Simulation summary

formula	symmetry	system	functional	remark	result	measured
Ag₂SnSe₂Te	Cmc2₁	-	HSE06	-	volume 30 Å³ per atom	-
BaSrSi	Pnma	-	r2SCAN	-	shear modulus (Hill average) 16.80 GPa; Young's modulus (Hill average) 42.30 GPa; Poisson's ratio (Hill average) 0.259; longitudinal speed of sound in a polycrystal 3.651 km/s; transverse speed of sound in a polycrystal 2.083 km/s	-
ZrGe₂C₃	Imm2	-	LDA	-	computed smallest direct gap 0.801 eV	-
L12 Mn₃Ge	Pm3̄m	under biaxial strain of -2% in the (001) plane	PBEsol+SOC	-	magnetic moment 1.7 μB per atom	unstrained Mn3Ge (D0_22, I4/mmm): saturation moment per atom = 0.23 μB (298 K, composition Mn3.4Ge)
AgZnAlS3	Cm	-	sX-LDA	-	computed band gap 2.1 eV	-
Mg₂SiGeBi₄	I4̄	-	AM05	-	formation energy 0.2 eV per atom	-
HfTiCN	Pmn2₁	-	PET-MAD-S 1.6 (machine-learned potential)	-	formation energy -1.1 eV per atom	-
AlSc₄InN₆	P3m1	-	DD-r2SCANH	-	computed band gap 1.6 eV	-
Li₂CdSiSe₂Te₂	C2	-	SevenNet-0 (machine-learned potential)	-	bulk modulus 27 GPa	-
Zn₂HgTe₃	I2₁2₁2₁	-	r2SCAN+SOC	-	formation energy -0.3 eV per atom	-
HfOsP	P6̄2m	-	TM	doubtful: it includes the strain energy of another functional's geometry	formation energy -1.0 eV per atom	-
SrAl₂C₂	P3̄m1	under biaxial strain of +2.4% in the (0001) plane	PET-OMat-S (machine-learned potential)	-	volume 15 Å³ per atom	-
Ti₃SnN₂	P6₃/mmc	-	MS-PBEl	-	computed band gap 0.0 eV	-
WZ InP	-	under biaxial strain of -1.6% in the (112̄0) plane	DSH	-	computed band gap 1.5 eV	InP (P63mc): band gap = 1.42 eV (nanostructure, 300 K, photoluminescence)
BaSr2MgSi2O8	P-3m1	-	HSE06	-	computed smallest direct gap 6.836 eV	-
SrZnC₂O₆	R3̄	under biaxial strain of +0.75% in the (101̄0) plane	PBEsol	-	lowest optical phonon at the zone centre (negative if imaginary) 85.24 cm⁻¹; mean electronic relative permittivity 3.047; long-wavelength refractive index (mean over directions) 1.746	-